First-principles data

When BaNbP2 in R-3m is calculated with HSE06, the near-Fermi-level density of states (DOS, window half-width ≈ 0.2 eV) is 0.525 states/eV per atom and the average band velocity magnitude at EF is 4.410 10⁵ m/s.
We ran PBEsol on MnWCo3 in Cc and found that its density ρ is 12.04 g/cm3, its average nearest-neighbor distance is 2.410 Å, its unit cell dimension a is 4.467 Å, its b is 8.524 Å, its unit-cell parameter c is 6.423 Å and its β (conventional cell) is 110.3 °.
When BeZn6Te7 in R3 is calculated with r2SCAN-L, the hole conductivity effective mass (directional harmonic mean) is 0.255 m₀.
When Ta5WRu6 in Immm is calculated with PBEsol, the Debye temperature ΘD from the average sound velocity is 364.9 K.
We ran HSE06+D3 on C10H6Ga2F4N4 in C2/m and found that its volume is 12 Å³ per atom.
We ran SevenNet-0+D3(BJ) (machine-learned potential) on lanthanum gallate (LaGaO3) in Imma and found that its heat of formation is -2.8 eV per atom.
We ran LDA on a freestanding sheet of cadmium chloride (CdCl2) and found that its average in-plane Young's modulus Y2D is 27.97 N/m.
We ran PET-OMat-S (machine-learned potential) on SrAu3 in R-3m and found that its lowest ω_opt(Γ) (< 0 if imaginary) is 32.51 cm⁻¹.
We ran TPSS on Hf2Co in I4/mcm (remark: doubtful: it includes the strain energy of another functional's geometry) and found that its heat of formation is -0.3 eV per atom.
When Na3TaSe4 in I-42m is calculated with PBEsol, the incompressibility is 20 GPa.
When BaIrSiO6 in P312 (+4.5% shear strain between [0001] and [11-20]) is calculated with rev-vdW-DF2, the total magnetic moment per atom is 0.2 μB/atom.
We ran PBEsol on Nb4Ta3Mo2 in P-3m1 and found that its volume is 17 Å³ per atom.
We ran r2SCAN on Fe3Pt8 in C2/m and found that its density ρ is 17.81 g/cm3, its average nearest-neighbor distance is 2.700 Å, its unit cell dimension a is 8.734 Å, its b is 3.835 Å, its unit-cell parameter c is 10.01 Å and its β (conventional cell) is 105.9 °.
We ran SCAN on Y2C3N6 in C2/m (+2.4% biaxial strain in the (001) plane, other dimensions held) (remark: doubtful) and found that its hole conductivity effective mass (directional harmonic mean) is 1.624 m₀.
We ran HSE06 on K2Sn2O5 in C2/m and found that its photon energy at which the absorption coefficient reaches 10 μm⁻¹ is 4.240 eV, its reflectance R at λ = 589 nm is 7.759 %, its refractive index at 589 nm is 1.772, its absorption index k at 589 nm is 0.000, its refractive index at 193 nm is 1.795 and its absorption index k at 193 nm is 0.550.
We ran vdW-DF3-opt2 on K2LiGaF6 in Fm-3m (at 5 GPa) and found that its calculated direct gap Eg,dir is 6.665 eV.
We ran PBEsol on rhombohedral LaAlO3 in R-3c (+2% biaxial strain in the (10-10) plane) and found that its volume is 11 Å³ per atom. When unstrained LaAlO3 (R-3c) is measured, the volume is 10.85 Å³/atom (diffraction).
When Ag2GeSiTe4 in Fmm2 (-2% uniaxial strain along [001]) is calculated with HSE06, the volume is 31 Å³ per atom.
We ran PET-OMat-S (machine-learned potential) on W2MoCo3 in Pmm2 and found that its heat of formation is 0.1 eV per atom.
When ScPb in Pnma is calculated with r2SCAN+SOC, the calculated energy band gap is 0.0 eV.
When UCu2P2O10 in C2/m (+2% biaxial strain in the (010) plane) is calculated with r2SCAN, the highest spin magnetic moment among all atomic sites is 0.714 μB, the strain energy Es is 4.768 meV/atom and the average of the two in-plane principal stresses (tension taken as positive) is 2.865 GPa.
We ran HSE06 on cobalt (Co) in Cmcm (no spin) and found that its near-Fermi-level density of states (DOS, window half-width ≈ 0.4 eV) is 0.874 states/eV per atom.
When PbZn7O8 in P3m1 is calculated with r2SCAN+rVV10, the me* is 0.63 m₀.
When OsBi6O12 in R-3 (at 12 GPa) is calculated with r2SCAN, the volume is 14 Å³ per atom.
When LaAlTiO5 in C2/c (-3% biaxial strain in the (001) plane) is calculated with PBEsol, the hole conductivity effective mass (directional harmonic mean) is 2.709 m₀, the strain energy Es is 19.40 meV/atom and the average of the two in-plane principal stresses (tension taken as positive) is -8.368 GPa.
When MnCu3 in Pm-3m is calculated with SevenNet-l3i5 (machine-learned potential) (remark: not the ground state; without LO-TO splitting), the highest-frequency Γ mode without LO–TO splitting is 267 cm⁻¹.
When Ag4Zn2TiGeTe8 in C2 is calculated with LC-ωPBE, the calculated direct gap Eg,dir is 5.775 eV.
When MgAg2ZrSe4 in I-4 is calculated with HSE12s, the elastic tensor component C13 is 41.19 GPa, the elastic tensor component C33 is 55.52 GPa, the elastic tensor component C44 is 14.10 GPa, the Voigt-Reuss-Hill Poisson ratio ν_VRH is 0.389, the polycrystalline longitudinal elastic wave velocity vl is 3.527 km s⁻¹ and the aggregate shear-wave velocity VS is 1.502 km s⁻¹.
When MnGeO2 in Cmc21 is calculated with mBJ (remark: doubtful), the hole conductivity effective mass (directional harmonic mean) is 2.437 m₀.
We ran SCAN+rVV10 on SrAuSn3 in I4mm (remark: doubtful: it includes the strain energy of another functional's geometry) and found that its heat of formation is -0.5 eV per atom.
When γ-MoNi3 (+0.8% biaxial strain in the (001) plane) is calculated with MACE-MPA-0 (machine-learned potential), the volume is 12 Å³ per atom. In experiments on unstrained MoNi3 (Pmmn), the volume is 11.90 Å³/atom (diffraction).
We ran LDA on tin diselenide (SnSe2) in R-3m and found that its heat of formation is -0.3 eV per atom. Experimentally, SnSe2 (P-3m1) has a formation enthalpy of -124.7 kJ/mol (298 K).